CuFeF₄ (#12) by r2SCAN+U -> calculated bandgap 0.54 eV
KZnSb₂ (#129) by r2SCAN+rVV10 -> E_f -0.34 eV per atom
NiHfF₆ (#148) by r2SCAN+U -> E_f -3.41 eV per atom
BiCdS₂Cl (#62) by r2SCAN+rVV10 -> density 5.92 g/cm³, energy above the convex hull of competing phases -31 meV atom⁻¹, crystal binding energy relative to isolated atoms 3.11 eV per atom
Ta₄SiH₅ (#129) by r2SCAN -> E_f -0.16 eV per atom
CuMnF4 (P-1) by r2SCAN+U -> maximum atomic magnetic moment μ_max 4.16 μB, spontaneous magnetization 0.64 T, E(lowest non-FM order) − E(FM) -58 meV per magnetic atom
CaRu₂Ge₂ (#139) by r2SCAN -> net magnetic moment μ 0.00 μB per atom
CaCoGe₂ (#63) by r2SCAN -> net magnetic moment μ 0.00 μB per atom
cubic CsPbF₃ by PBE -> cell volume per atom 23.6 Å^3/atom [measured: volume = 21.77 Å³/atom (diffraction)]
Tl₂SnCl₆ (#225) by r2SCAN -> shear elastic modulus 9 GPa, modulus of elasticity 23 GPa
K₂TiF₆ (#225) by PBE0 -> E_f -3.40 eV per atom
KNaSnSb2 (I-4m2) by HSE06 -> calculated bandgap 0.00 eV